## AgSn$_2$ (space group I4/mmm)
PET-MAD-S 1.6 (machine-learned potential) results
volume: 23.4 Å³/atom

## O$_6$PbSnTiZr (space group Pmm2)
GGA-PBEsol results
volume: 13.5 Å³/atom

## cubic O$_3$SrZr (space group Pm-3m)
SevenNet-l3i5 (machine-learned potential) results
volume: 14.8 Å³/atom
experiment: O3SrZr (Pnma): volume 13.79 Å³/atom (diffraction)

## alpha-SiZr (space group Pnma)
PET-OMAD-S (machine-learned potential) results
volume: 17.3 Å³/atom
experiment: volume 17.41 Å³/atom (diffraction)

## Ir$_3$PdSi$_4$ (space group Pm)
GGA-PBEsol results
volume: 14.2 Å³/atom

## ordered NiGe$_{0.5}$Si$_{0.5}$ (space group Pmm2)
GGA-PBE results
volume: 12.6 Å³/atom

## Cd6Te5Se (space group P31m)
r2SCAN+D4 results
volume: 33.8 Å³/atom

## ordered chalcopyrite P$_2$SnZn
GGA-PBEsol results
volume: 22.3 Å³/atom

## Ge (space group Ia-3)
PET-OMAD-S (machine-learned potential) results
volume: 20.9 Å³/atom
experiment: Ge (Fd-3m): volume 22.63 Å³/atom (diffraction)

## In2GaAsP2 (space group Cc)
PET-OMat-S (machine-learned potential) results
volume: 25.4 Å³/atom

## As$_2$PbSi (space group R3m)
PET-OMat-S+D3(BJ) (machine-learned potential) results
volume: 28.5 Å³/atom

## LuNaS$_2$ (space group R-3m)
SevenNet-0 (machine-learned potential) results
volume: 22.0 Å³/atom
experiment: volume 21.69 Å³/atom (300 K, diffraction)

## P$_4$Ta (space group C2/c)
GGA-PBEsol results
volume: 16.9 Å³/atom

## InLaPt (space group P-62m)
PET-MAD-S 1.6 (machine-learned potential) results
volume: 23.9 Å³/atom

## Ge$_2$W (space group I4/mmm)
GGA-PBEsol results
volume: 14.9 Å³/atom

## Al$_2$CS (space group R3m)
GGA-PBEsol results
volume: 15.4 Å³/atom